{"formula": "SnGa2Te", "sg": "I-42d, tetragonal", "xc": "r2SCAN+rVV10", "∂Eg/∂p [meV/GPa]": 133, "theoretical band-gap deformation potential dE_g/d ln V [eV]": -6.23, "theoretical hydrostatic deformation potential of the lowest direct gap (dE/d ln V) [eV]": -6.23, "bulk modulus (K) [GPa]": 46.7}
{"formula": "CrAgSe2", "sg": "R-3m, rhombohedral", "xc": "r2SCAN", "∂Eg/∂p [meV/GPa]": -26.0, "theoretical band-gap deformation potential dE_g/d ln V [eV]": 1.48, "theoretical hydrostatic deformation potential of the lowest direct gap (dE/d ln V) [eV]": 3.76, "relative change in magnetic moment per unit volumetric strain, (dM/M)/(dV/V)": 0.53, "bulk modulus (K) [GPa]": 56.8, "measured": "CrAgSe2 (R3m): bulk modulus 57.8 GPa (roughly, at room temperature, from ultrasonic speeds of sound)"}
{"formula": "(NH4)2VOF4", "sg": "Pna21", "xc": "r2SCAN+U+rVV10", "∂Eg/∂p [meV/GPa]": -19.9, "theoretical band-gap deformation potential dE_g/d ln V [eV]": 0.74, "theoretical hydrostatic deformation potential of the lowest direct gap (dE/d ln V) [eV]": 0.73, "relative change in magnetic moment per unit volumetric strain, (dM/M)/(dV/V)": 0.08, "bulk modulus (K) [GPa]": 37.3}
{"formula": "C6H6CdN4O4", "sg": "P-1, triclinic", "xc": "r2SCAN+rVV10", "∂Eg/∂p [meV/GPa]": -71.5, "theoretical band-gap deformation potential dE_g/d ln V [eV]": 1.15, "theoretical hydrostatic deformation potential of the lowest direct gap (dE/d ln V) [eV]": 1.15, "bulk modulus (K) [GPa]": 16.1}
{"formula": "Cu2AuPS4", "sg": "I-42m", "xc": "r2SCAN", "∂Eg/∂p [meV/GPa]": 47.8, "theoretical band-gap deformation potential dE_g/d ln V [eV]": -4.06, "theoretical hydrostatic deformation potential of the lowest direct gap (dE/d ln V) [eV]": -3.81, "bulk modulus (K) [GPa]": 84.8}
{"formula": "NbPdCa2O6", "sg": "P21/m, monoclinic", "xc": "r2SCAN", "∂Eg/∂p [meV/GPa]": -19.2, "theoretical band-gap deformation potential dE_g/d ln V [eV]": 2.98, "theoretical hydrostatic deformation potential of the lowest direct gap (dE/d ln V) [eV]": 3.32, "relative change in magnetic moment per unit volumetric strain, (dM/M)/(dV/V)": 0.32, "bulk modulus (K) [GPa]": 156}
{"formula": "C6H6Cl2KNO3S", "sg": "P21/c, monoclinic", "xc": "r2SCAN+rVV10", "∂Eg/∂p [meV/GPa]": -23.1, "theoretical band-gap deformation potential dE_g/d ln V [eV]": 0.36, "theoretical hydrostatic deformation potential of the lowest direct gap (dE/d ln V) [eV]": -0.05, "bulk modulus (K) [GPa]": 15.6}
{"formula": "ReGd3O7", "sg": "Cmcm, orthorhombic", "xc": "r2SCAN", "∂Eg/∂p [meV/GPa]": 1.8, "theoretical band-gap deformation potential dE_g/d ln V [eV]": -0.27, "theoretical hydrostatic deformation potential of the lowest direct gap (dE/d ln V) [eV]": -0.37, "relative change in magnetic moment per unit volumetric strain, (dM/M)/(dV/V)": 0.03, "bulk modulus (K) [GPa]": 149}
{"formula": "monoclinic TaRbO3", "xc": "r2SCAN", "∂Eg/∂p [meV/GPa]": 21.2, "theoretical band-gap deformation potential dE_g/d ln V [eV]": -1.51, "theoretical hydrostatic deformation potential of the lowest direct gap (dE/d ln V) [eV]": -1.49, "bulk modulus (K) [GPa]": 71.2}
{"formula": "KMoO5PCl", "sg": "P4/nmm, tetragonal", "xc": "r2SCAN+U", "∂Eg/∂p [meV/GPa]": 15.5, "theoretical band-gap deformation potential dE_g/d ln V [eV]": -0.66, "theoretical hydrostatic deformation potential of the lowest direct gap (dE/d ln V) [eV]": -0.68, "relative change in magnetic moment per unit volumetric strain, (dM/M)/(dV/V)": 0.08, "bulk modulus (K) [GPa]": 42.4}
{"formula": "V2CaK2O7", "sg": "P-1, triclinic", "xc": "r2SCAN", "∂Eg/∂p [meV/GPa]": -45.0, "theoretical band-gap deformation potential dE_g/d ln V [eV]": 1.42, "theoretical hydrostatic deformation potential of the lowest direct gap (dE/d ln V) [eV]": 0.98, "bulk modulus (K) [GPa]": 31.6}
{"formula": "K2Pd3S4", "sg": "Fddd", "xc": "r2SCAN", "∂Eg/∂p [meV/GPa]": -14.7, "theoretical band-gap deformation potential dE_g/d ln V [eV]": 0.37, "theoretical hydrostatic deformation potential of the lowest direct gap (dE/d ln V) [eV]": 0.52, "bulk modulus (K) [GPa]": 25.2}
{"formula": "perovskite CaCsH3", "xc": "r2SCAN", "∂Eg/∂p [meV/GPa]": -40.7, "theoretical band-gap deformation potential dE_g/d ln V [eV]": 1.01, "theoretical hydrostatic deformation potential of the lowest direct gap (dE/d ln V) [eV]": 1.01, "bulk modulus (K) [GPa]": 24.8}
{"formula": "IrScO4", "sg": "P21/c, monoclinic", "xc": "r2SCAN", "∂Eg/∂p [meV/GPa]": 0.9, "theoretical band-gap deformation potential dE_g/d ln V [eV]": -0.17, "relative change in magnetic moment per unit volumetric strain, (dM/M)/(dV/V)": 0.61, "bulk modulus (K) [GPa]": 192}
{"formula": "Li3TaS4", "sg": "P-43m", "xc": "r2SCAN+rVV10", "∂Eg/∂p [meV/GPa]": -76.9, "theoretical band-gap deformation potential dE_g/d ln V [eV]": 0.94, "theoretical hydrostatic deformation potential of the lowest direct gap (dE/d ln V) [eV]": 0.43, "bulk modulus (K) [GPa]": 12.3}
{"formula": "PS", "sg": "P21/c", "xc": "r2SCAN+rVV10", "∂Eg/∂p [meV/GPa]": -205, "theoretical band-gap deformation potential dE_g/d ln V [eV]": 2.34, "theoretical hydrostatic deformation potential of the lowest direct gap (dE/d ln V) [eV]": 2.29, "bulk modulus (K) [GPa]": 11.4}
{"formula": "Nb3LaO9", "sg": "C2, monoclinic", "xc": "r2SCAN", "∂Eg/∂p [meV/GPa]": -42.8, "theoretical band-gap deformation potential dE_g/d ln V [eV]": 6.80, "bulk modulus (K) [GPa]": 159}
{"formula": "NO2BF4", "sg": "P21/c, monoclinic", "xc": "r2SCAN+rVV10", "∂Eg/∂p [meV/GPa]": 72.2, "theoretical band-gap deformation potential dE_g/d ln V [eV]": -1.42, "theoretical hydrostatic deformation potential of the lowest direct gap (dE/d ln V) [eV]": -1.41, "bulk modulus (K) [GPa]": 19.7}
{"formula": "ZnCu2GeSe2S2", "sg": "Pmn21, orthorhombic", "xc": "r2SCAN", "∂Eg/∂p [meV/GPa]": 52.5, "theoretical band-gap deformation potential dE_g/d ln V [eV]": -3.86, "theoretical hydrostatic deformation potential of the lowest direct gap (dE/d ln V) [eV]": -3.86, "bulk modulus (K) [GPa]": 73.6}
{"formula": "weberite-type TaHo3O7", "xc": "r2SCAN", "remark": "4f levels left out", "∂Eg/∂p [meV/GPa]": -0.7, "theoretical band-gap deformation potential dE_g/d ln V [eV]": 0.11, "bulk modulus (K) [GPa]": 151}
{"formula": "K3OCl", "sg": "Pnma", "xc": "r2SCAN+rVV10", "∂Eg/∂p [meV/GPa]": 72.4, "theoretical band-gap deformation potential dE_g/d ln V [eV]": -1.79, "theoretical hydrostatic deformation potential of the lowest direct gap (dE/d ln V) [eV]": -1.79, "bulk modulus (K) [GPa]": 24.7}
{"formula": "perovskite RhPrO3", "xc": "r2SCAN", "remark": "4f levels left out", "∂Eg/∂p [meV/GPa]": 7.4, "theoretical band-gap deformation potential dE_g/d ln V [eV]": -1.45, "theoretical hydrostatic deformation potential of the lowest direct gap (dE/d ln V) [eV]": -1.47, "bulk modulus (K) [GPa]": 197}
{"formula": "PdSb2O6", "sg": "P-31m, trigonal", "xc": "r2SCAN", "∂Eg/∂p [meV/GPa]": -0.2, "theoretical band-gap deformation potential dE_g/d ln V [eV]": 0.03, "theoretical hydrostatic deformation potential of the lowest direct gap (dE/d ln V) [eV]": -0.05, "relative change in magnetic moment per unit volumetric strain, (dM/M)/(dV/V)": 0.02, "bulk modulus (K) [GPa]": 127}
{"formula": "C11H8Cl2N2OS", "sg": "P-1", "xc": "r2SCAN+rVV10", "∂Eg/∂p [meV/GPa]": -132, "theoretical band-gap deformation potential dE_g/d ln V [eV]": 1.35, "theoretical hydrostatic deformation potential of the lowest direct gap (dE/d ln V) [eV]": 1.37, "bulk modulus (K) [GPa]": 10.2}